[r2SCAN meta-GGA] Co₃Mn₂Ge (space group P6₃/mmc, hexagonal): near-Fermi-level density of states (DOS, window half-width ≈ 0.4 eV) = 0.717 states/eV per atom, spin polarisation near the Fermi level = -51.72 %, maximum site-projected spin moment = 3.704 Bohr magnetons
[PBEsol+DMFT] AgNbHfMg (space group P4mm, tetragonal): largest paramagnetic-state d-shell local moment at long times = 0.143 Bohr magnetons, highest instantaneous on-site magnetic moment of the d electrons = 1.789 Bohr magnetons, quasi-particle mass in units of the bare band mass = 1.086
[r²SCAN-L] Ga2IBr (space group C2/m): m_e* = 0.15 m_e
[r2SCAN meta-GGA] Cd₆BeS₇ (space group R3, rhombohedral): m_e* = 0.18 m_e
[MS-B86bl] ordered IrBiTe₀.₂₅S₀.₇₅ (space group R3, rhombohedral): harmonic average of the effective mass of holes over crystal directions = 0.335 m_e, median optical transition energy = 2.606 eV
[DFT (PBEsol)] Zn₃CaSe₃Te (space group R3m, rhombohedral): ΔH_f = -0.79 eV/atom
[DFT (PBEsol)] silver(I) selenide (space group Pn3̄m, cubic): average volume per atom = 29.2 Å^3/atom [lab value: Ag2Se (P212121): volume = 19.80 Å³/atom (diffraction)]
[DFT-LDA] AuCd-type PtNb, sheared by +3.6% between the [010] and [001] axes: near-Fermi-level density of states (DOS, window half-width ≈ 0.2 eV) = 0.877 states/eV per atom, average electron speed at the Fermi level = 3.949 10⁵ m/s
[DFT (PBEsol)] SnSc₂MgN₄ (space group Pmm2, orthorhombic): m_e* = 0.18 m_e
[DFT (PBEsol)] BiTi₂LaO₆ (space group I4mm, tetragonal): average volume per atom = 15.4 Å^3/atom
[r2SCAN meta-GGA] YbFe2Ge2 (space group I4/mmm), spins alternating (001) planes: net spin moment = 0.00 μ_B/atom
[DFT (PBEsol)] ordered ScZn₂.₅Hg₀.₅ (space group Amm2, orthorhombic): average volume per atom = 16.7 Å^3/atom
[r2SCAN meta-GGA] CsAgF6 (space group R-3): computed smallest direct gap = 2.159 eV
[r²SCAN-L] Ge2C3 (space group Imm2): near-Fermi-level density of states (DOS, window half-width ≈ 0.2 eV) = 0.147 states/eV per atom
[SevenNet-l3i5 (machine-learned potential)] Na2HfF6 (space group Immm): average volume per atom = 12.8 Å^3/atom
[BLYP] InZn₆SrBa (space group P3m1, trigonal): near-Fermi-level density of states (DOS, window half-width ≈ 0.4 eV) = 0.475 states/eV per atom
[DFT (PBEsol)] Sn3Si2GeN8 (space group Cm), at 2.5 GPa: lowest optical phonon frequency at Γ (imaginary shown as negative) = 100.2 cm^-1
[WC] ordered Hf₂.₅Zr₀.₅Se₄ (space group P1, triclinic), +1% [001] uniaxial strain, lateral dimensions fixed: near-Fermi-level density of states (DOS, window half-width ≈ 0.4 eV) = 0.519 states/eV per atom
[r2SCAN meta-GGA] GaPd₄Pt₄ (space group I4/mmm, tetragonal): elastic stiffness constant C33 = 270.0 GPa, elastic stiffness constant C44 = 85.47 GPa, ν_VRH = 0.382, longitudinal wave speed c_L in a polycrystal = 4.331 km/s, isotropic aggregate V_S = 1.894 km/s, Debye temperature Θ_D from the average sound velocity = 258.9 K
[r2SCAN meta-GGA] CuPdZr₂ (space group P4/mmm, tetragonal): near-Fermi-level density of states (DOS, window half-width ≈ 0.2 eV) = 1.036 states/eV per atom, average electron speed at the Fermi level = 3.279 10⁵ m/s
[evGW@r²SCAN] KAlSe2 (space group I-42d), at 4 GPa: computed E_gap = 4.89 eV
[sX-LDA] ordered MgS₀.₆₂₅Se₀.₂₅Te₀.₁₂₅ (space group P3m1, trigonal): computed smallest direct gap = 1.478 eV
[HSE06 hybrid DFT] GaScYN₃ (space group Imm2, orthorhombic), under 2.5 GPa pressure: computed E_gap = 1.99 eV
[vdW-DF-cx] InHgGaF6 (space group P312) (remark: doubtful: it includes the strain energy of another functional's geometry): ΔH_f = -2.00 eV/atom